DFT results

formula & symmetry & case & method & remark & result \\
\hline
AlP–GaP alloy (10% GaP) doped with Mg to 10^18.5 cm⁻³, grown at 480 °C, anion share 0.6 and a hydrogen partial pressure of 10^−3.5 bar, with a post-growth anneal at 350 °C & - & - & our DFT code (r2SCAN) & - & log₁₀ of the hole density in cm⁻³ 17.10; decimal logarithm of the compensation charge density in cm⁻³ 17.99; supersaturation of the dopant 0.484 eV \\
crystal of BAs grown at anion share 1 and a temperature of 900 °C, with beryllium doping of 10^18.8 per cm³ & - & - & VASP (PBEsol with hybrid band edges) & in holes, at the solubility limit & log10 of the doping limit in cm⁻³ 19.22 \\
ZrMo3(1 0 0) surface & No. 223 & - & DFT (r2SCAN) & - & electron work function 3.81 eV \\
Ta3BeB5 & Amm2 & - & DFT (r2SCAN) & - & theoretical density 11.98 g/cc; energy relative to competing phases 24 meV per atom; cohesive energy 7.23 eV atom⁻¹; total density of states (TDOS) at EF 0.21 per eV per atom \\
crystal of GaAs grown at anion share 0.1 and a temperature of 650 °C, with beryllium doping of 10^16.91 per cm³ & - & - & our DFT code (r2SCAN) & - & log₁₀ of the hole density in cm⁻³ 16.91; solid solubility as log10(atoms/cm³) 19.59; supersaturation of the dopant -0.869 eV \\
Rh3SnB & Pm-3m & - & DFT (r2SCAN) & - & magnetic moment 0.00 Bohr magnetons per atom \\
Na3VO4 & No. 62 & NSP calculation & DFT (r2SCAN) & - & volume 12.3 Å3/atom \\
6-micron zincblende BP film with a doping level of 2 x 10^15 cm^-3 & - & - & VASP (mBJ) & - & VBR 420 V; field strength for an electron impact ionisation rate of 10⁴ per cm 1.00 MV/cm; electron vd at breakdown 1.27 10⁷ cm/s \\
Si: silicon with 1 B, 1 N and 2 H added, and 1 Si removed, structure 35b7e8 & - & - & our DFT code (PBEsol) & - & relative energy (starting structure = 0) -0.46 eV \\
H3C–Si–O–Si–F dimers at +2% strain & - & - & VASP (PBE, half hole) & - & 2p core-level shift (CLS) of the right-hand silicon atom 1.88 eV \\
Pt3ThS4(1 1 1) surface & No. 223 & - & r2SCAN+rVV10 & - & surface energy γ 1.09 J/m² \\
BaAlGeH(11-20) surface & No. 156 & - & r2SCAN+rVV10 & - & E_vac − E_VBM 3.75 eV \\
AgSnF7 & No. 2 & - & hybrid DFT (HSE06) & - & calculated smallest valence-to-conduction band separation at the same k-point 3.21 eV \\
Lu3Zr4Pd8 & I4mm & - & DFT (r2SCAN) & - & theoretical density 10.20 g/cc; energy relative to competing phases 25 meV per atom; cohesive energy 5.36 eV atom⁻¹; total density of states (TDOS) at EF 0.48 per eV per atom \\
MoSe2, doped with 10^20.67 cm⁻³ Nb, grown at 1100 °C with anion share 0.7 & - & - & HSE06 with charged-cell correction & - & acceptor level measured from the valence-band edge 0.151 eV \\
KAlS2 & No. 140 & - & hybrid DFT (HSE06) & - & calculated smallest valence-to-conduction band separation at the same k-point 4.97 eV \\
Pd2Tl & No. 62 & - & DFT (r2SCAN) & - & theoretical density 13.30 g/cc; energy relative to competing phases 21 meV per atom; cohesive energy 3.67 eV atom⁻¹; total density of states (TDOS) at EF 0.41 per eV per atom \\
NpNSe & No. 129 & - & DFT (r2SCAN) & - & formation enthalpy -1.49 eV atom⁻¹ \\
Ba8Ge8H3 & No. 35 & - & r2SCAN+rVV10 & - & theoretical density 5.20 g/cc; energy relative to competing phases 34 meV per atom; cohesive energy 3.69 eV atom⁻¹; total density of states (TDOS) at EF 0.41 per eV per atom \\
Zr3Al & No. 221 & - & r2SCAN+rVV10 & - & magnetic moment 0.00 Bohr magnetons per atom \\
Ge, doped with 10^20.35 cm⁻³ Ga, grown at 450 °C & - & - & VASP (PBEsol with hybrid band edges) & in holes, at the solubility limit & log10 of the doping limit in cm⁻³ 20.19 \\
NaSrBi2O6 & Pmc21 & - & DFT (r2SCAN) & - & calculated Eg 0.00 eV \\
crystal of MoS2 grown at anion share 0.8 and a temperature of 1100 °C, with tantalum doping of 10^20.7 per cm³ & - & - & VASP (PBEsol) & - & log₁₀ of the hole density in cm⁻³ 20.70; supersaturation of the dopant -0.276 eV \\
LaLuBr2F4 & No. 160 & - & PBEsol ΔSCF, scaled to measurement & - & Ce³⁺ 4f→5d_1 excitation energy 4.85 eV \\
SiO2 with ATO topology at 370 K and 4 bar & - & Xe/Kr mixture, 20% Xe & VASP (PBE-TS) & - & separation selectivity 11.6 \\
TlPb2F7 & C2/m & - & DD-r2SCANH with spin-orbit coupling & - & calculated Eg 5.74 eV \\
Ti4Ni4Si7 & I4/mmm & (100) surface & DFT (r2SCAN) & on (100), nearest to Ti & r2SCAN H2* dissociation barrier 0.16 eV; H2 dissociation TS energy (r2SCAN) -0.25 eV \\
RbLuO2 & R-3m & - & hybrid DFT (HSE06) & - & calculated Eg 5.04 eV \\
ScZr2Po3Te3(0001) surface & No. 162 & - & r2SCAN+rVV10 & - & surface energy γ 0.18 J/m² \\
Ba2CaBiO6 & Fm-3m & - & DFT (r2SCAN) & - & magnetic moment 0.10 Bohr magnetons per atom \\
Zn2NF & No. 33 & - & the study of doping limits (r2SCAN, against HSE06's band edges) & - & p-type pinning level E_pin − E_VBM 1.36 eV; upper limit of the Fermi level under n-type doping, measured down from the CBM -0.04 eV \\
crystal of WS2 grown at anion share 0.65 and a temperature of 1100 °C, with tantalum doping of 10^20.7 per cm³ & - & - & VASP (PBEsol) & in holes, at the solubility limit & log10 of the doping limit in cm⁻³ 20.97 \\